* Fe2Zn in P-3m1: r2SCAN + SOC spin magnetization 1.52 T
* Heusler Co2VSi: r2SCAN + SOC spin magnetization 0.78 T
* A15 V3Ge: r2SCAN + SOC spin magnetization 0.11 T
* Ir1 Mn1 V2 in F-43m, No. 216: r2SCAN + SOC spin magnetization 0.42 T
* Co7Pt in Fm-3m: r2SCAN + SOC spin magnetization 1.73 T
* Cl6 Fr2 Os1 in Fm-3m, No. 225: r2SCAN + SOC spin magnetization 0.09 T
* Co17 Ni12 in I-43m, No. 217: r2SCAN + SOC spin magnetization 1.49 T
* Cr1 Ti1 V14 in Cmmm, No. 65: r2SCAN + SOC spin magnetization 0.12 T
* Au1 In1 Ni4 in F-43m, No. 216: r2SCAN + SOC spin magnetization 0.27 T
* Ag6 F12 La1 in R-3, No. 148: r2SCAN + SOC spin magnetization 0.12 T
* La2Mn2O7 in Fd-3m: r2SCAN + SOC spin magnetization 0.51 T
* elpasolite Cs2KCrF6: r2SCAN + SOC spin magnetization 0.19 T
* Mn1 Ni1 Ru1 Sn1 in F-43m, No. 216: r2SCAN + SOC spin magnetization 1.01 T [experimental value: Mn1 Ni1 Ru1 Sn1 (alloy, L2_1-type with Ni/Ru disorder on 4c/4d, Fm-3m): saturation moment per atom 0.4425 μB (3 K, SQUID magnetisation)]
* Al1 Au1 Mn1 Pd1 in F-43m, No. 216: r2SCAN + SOC spin magnetization 0.84 T
* Ca1 Cu1 F4 in Pnc2, No. 30: r2SCAN + SOC spin magnetization 0.16 T
* Co4 Hf1 Ta1 in F-43m, No. 216: r2SCAN + SOC spin magnetization 0.70 T
* Co5 Fe1 Ge3 in P6_3/mcm, No. 193: r2SCAN + SOC spin magnetization 0.50 T
* Cu1 Eu1 F1 Te1 in P4/nmm, No. 129: r2SCAN + SOC spin magnetization 1.01 T
* Fe1 Ni2 P1 in Pnma, No. 62: r2SCAN + SOC spin magnetization 0.80 T
* Al1 Co3 in Fm-3m, No. 225: r2SCAN + SOC spin magnetization 1.25 T
* Co1 Ga1 Ni1 Zr1 in F-43m, No. 216: r2SCAN + SOC spin magnetization 0.41 T
* Co1 Fe1 Ga1 Ir1 in F-43m, No. 216: r2SCAN + SOC spin magnetization 1.14 T
* half-Heusler MnIrSb: r2SCAN + SOC spin magnetization 0.71 T [experimental value: saturation moment per atom 1.27 μB (C1_b half-Heusler)]